Calculated properties

formula & space group & system & functional & remark & result & measured \\
\hline
BaCaTi2O6 & Pmm2 & on the lattice of BaSrTi2O6 & GGA-PBEsol & - & average nearest-neighbour interatomic distance 2.027 Å; mean bond length between the Ca site and its 12 nearest neighbours 2.787 Å & - \\
HfWTi2C4 & C2/m, monoclinic & +5.4% [100]/[010] shear strain & GGA-PBE & - & average nearest-neighbour interatomic distance 2.143 Å; minimum first-shell distance around W 2.155 Å; longest W–X distance (X = first-shell neighbor) 2.248 Å & - \\
TiPBr & - & sheet, +3% uniaxial strain in its plane, at right angles to a shortest lattice vector & GGA-PBEsol & - & in-plane lateral strain -0.352 % & - \\
GaAsP2S6 & R3, rhombohedral & - & LDA & - & cell volume per atom 21.0 Å^3/atom & - \\
ScVAs2I2 & Cm, monoclinic & - & PBE+D3(BJ) & - & cell volume per atom 27.3 Å^3/atom & - \\
Cd2SeS & P63mc & - & GGA-PBEsol & - & ΔEf -0.58 eV/atom & - \\
K4CoGe2O7 & P-1, triclinic & - & PBE+U & - & ΔEf -1.96 eV/atom & - \\
Mg2ScPO2 & I4/mmm & at 4 GPa & r²SCAN & - & volume change -3.061 % & - \\
In2AsP & P-4m2 & - & PET-OMAD-S (machine-learned potential) & - & cell volume per atom 26.8 Å^3/atom & - \\
TlGaSeTe & C2, monoclinic & +2.25% [100]/[010] shear strain & GLLB-SC & doubtful: the k-points may have missed a band edge, or a crossing of bands & calculated band gap 0.45 eV & - \\
Fe2Co3Ni3 & Fmmm, orthorhombic & - & GGA-PBEsol & - & cell parameter a 6.934 Å; cell length b 6.974 Å; cell length c 7.004 Å; D_calc 9.111 g/cm³; average nearest-neighbour interatomic distance 2.459 Å; minimum first-shell distance around Fe 2.459 Å & - \\
Sb2S3 & C2/m, monoclinic & (001) in-plane biaxial strain of +1.5% & PBE+D3(BJ) & - & energy relative to the unstrained structure 2.280 meV atom⁻¹; mean in-plane stress σ∥ (positive = tensile) 1.004 GPa & - \\
CoCuAl & F-43m, cubic & - & GGA-PBEsol & - & ΔEf 0.26 eV/atom & - \\
KAlRu2O6 & Imm2, orthorhombic & (001) in-plane biaxial strain of -0.5% & MACE-MPA-0 (machine-learned potential) & - & energy relative to the unstrained structure 0.430 meV atom⁻¹; mean in-plane stress σ∥ (positive = tensile) -1.242 GPa & - \\
BiAlO3 & P3m1, trigonal & - & SevenNet-0+D3(BJ) (machine-learned potential) & - & lowest q = 0 optical phonon frequency ν_opt (minus sign if imaginary) 89.65 1/cm & - \\
HfCoNi2Si4 & Pm, monoclinic & +2% strain along the [100] axis, no transverse cell relaxation & GGA-PBEsol & - & average nearest-neighbour interatomic distance 2.329 Å; minimum first-shell distance around Co 2.198 Å; longest Co–X distance (X = first-shell neighbor) 2.445 Å & - \\
Hg4GeS6 & Cc, monoclinic & +1.5% (001) biaxial strain, out-of-plane dimension fixed & HSE06@PBE & - & calculated band gap 1.11 eV & - \\
η2-AlCu & C2/m, monoclinic & - & revPBE+D3(BJ) & - & N(E) within ~0.2 eV of EF 0.205 states/eV per atom & - \\
ordered In0.5Sc0.5N & P3m1, trigonal & - & GGA-PBEsol & without LO-TO splitting & highest Γ-point phonon frequency 561 1/cm & - \\
ordered Sr0.5Ca0.5RuO3 & I-42m, tetragonal & - & SCAN & doubtful: it includes the strain energy of another functional's geometry & ΔEf -2.05 eV/atom & - \\
MoAs2 & C2/m & started as C2 & PET-OMat-S (machine-learned potential) & - & E − E(C2/m) 0.00 meV atom⁻¹ & - \\
AgGaS2 & R3m, rhombohedral & - & PBEsol+D3 & - & cell volume per atom 18.3 Å^3/atom & AgGaS2 (I-42d): volume 21.15 Å³/atom (diffraction) \\
alpha-Ta2C & P-3m1, trigonal & (0001) in-plane biaxial strain of +1% & SevenNet-0 (machine-learned potential) & - & energy relative to the unstrained structure 2.879 meV atom⁻¹; mean in-plane stress σ∥ (positive = tensile) 3.237 GPa & - \\
Tl2Na3Ag3Se4 & Cm, monoclinic & - & RPBE & doubtful & hole conductivity effective mass (directional harmonic mean) 0.870 mₑ & - \\